Calculated properties

| formula | space group | case | functional | remark | result | measured |
|---|---|---|---|---|---|---|
| MgIn2Se4 | R-3m | - | r2SCAN+D3(BJ) | without LO-TO splitting | highest-frequency Γ mode without LO–TO splitting 274 cm^-1 | - |
| Cd2PtAg | P4/mmm | - | HSE06 | - | calculated energy band gap 0.00 eV | - |
| CaMnF6 | R-3 | -4.5% uniaxial strain along [0001], other dimensions held | HISS | - | calculated energy band gap 6.90 eV | - |
| Pd3Pt5B4 | Cm | - | HSE06 | - | heat of formation -0.41 eV per atom | - |
| EuAg2Si2 | I4/mmm | - | r2SCAN | - | V/N 19.4 Å³ per atom | volume 19.37 Å³/atom (diffraction) |
| LaAgPt2Zn2 | Cccm | - | HSE06 | - | heat of formation -0.71 eV per atom | - |
| AgGaSO5 | C2/c | - | HSE06 | - | calculated energy band gap 3.91 eV | - |
| NaAlP2Se6 | C2 | - | r2SCAN+D3(BJ)-ATM | - | heat of formation -0.59 eV per atom | - |
| Cd3SnSe2Te2 | Fmm2 | - | HSE06 | - | V/N 27.1 Å³ per atom | - |
| Be5Zr | P6/mmm | - | r2SCAN | - | bulk resistivity at room temperature 30.9 micro-ohm cm | - |
| Ti2Sn | P6_3/mmc | - | MACE-MPA-0 (machine-learned potential) | - | V/N 18.2 Å³ per atom | volume 17.81 Å³/atom (diffraction) |
| CaCd2ZnSe4 | R3m | - | GW (G0W0@r2SCAN) | - | calculated E_g^dir 1.941 eV | - |
| ZrPtS3Te | P3m1 | - | r2SCAN+D3(BJ) | - | softest optical mode frequency at q = 0 (negative if unstable) 28.06 cm^-1 | - |
| rock-salt MgSe | Fm-3m | -3% biaxial strain in the (001) plane | PET-OMAD-S (machine-learned potential) | - | V/N 19.3 Å³ per atom | - |
| Sc2S3 | R-3c | - | r2SCAN | - | V/N 21.2 Å³ per atom | - |
| MgHgZn2Se4 | P3m1 | - | MACE-MPA-0+D3(BJ) (machine-learned potential) | - | second-order elastic constant C44 13.31 GPa; Hill-averaged Poisson ratio 0.361; polycrystalline P-wave velocity 3.706 km s⁻¹; shear sound speed (polycrystalline) 1.726 km s⁻¹; elastic Debye temperature θ_D 197.3 K | - |
| GaSbO4 | C2/m | - | SCAN+rVV10 | doubtful | hole conductivity effective mass (directional harmonic mean) 6.037 m_e | - |
| Ga3AlPN3 | Pm | +1.6% uniaxial strain along [100] | r2SCAN | - | softest optical mode frequency at q = 0 (negative if unstable) 100.9 cm^-1 | - |
| SnPbHgO2Cl2 | Cm | - | PBEsol | - | lattice constant b 3.834 Å; cell length c 8.030 Å; calculated density 7.040 g/cm^3; mean distance to the closest neighbouring atom 2.389 Å; β angle of the conventional unit cell 125.4 ° | - |
| Sc2SbBi | P6_3/mmc | external pressure of 1.5 GPa | r2SCAN | - | DOS within ~0.2 eV of E_F 0.186 states/eV per atom | - |
| NbZn | P4/mmm | - | HSE06 | - | DOS within ~0.2 eV of E_F 0.345 states/eV per atom; mean Fermi speed 7.760 10⁵ m/s; G_H 76.09 GPa; Young's modulus E in the Hill approximation 195.5 GPa; second-order elastic constant C11 269.2 GPa; second-order elastic constant C12 86.54 GPa | - |
| Ga3Al2As4Sb | Imm2 | - | M06-SX | - | calculated E_g^dir 1.412 eV | - |
| BeCd4Te5 | I-4 | - | LDA | - | calculated energy band gap 0.85 eV | - |
| MgV2Ga4 | I4/mmm | - | AM05 | - | V/N 15.2 Å³ per atom | - |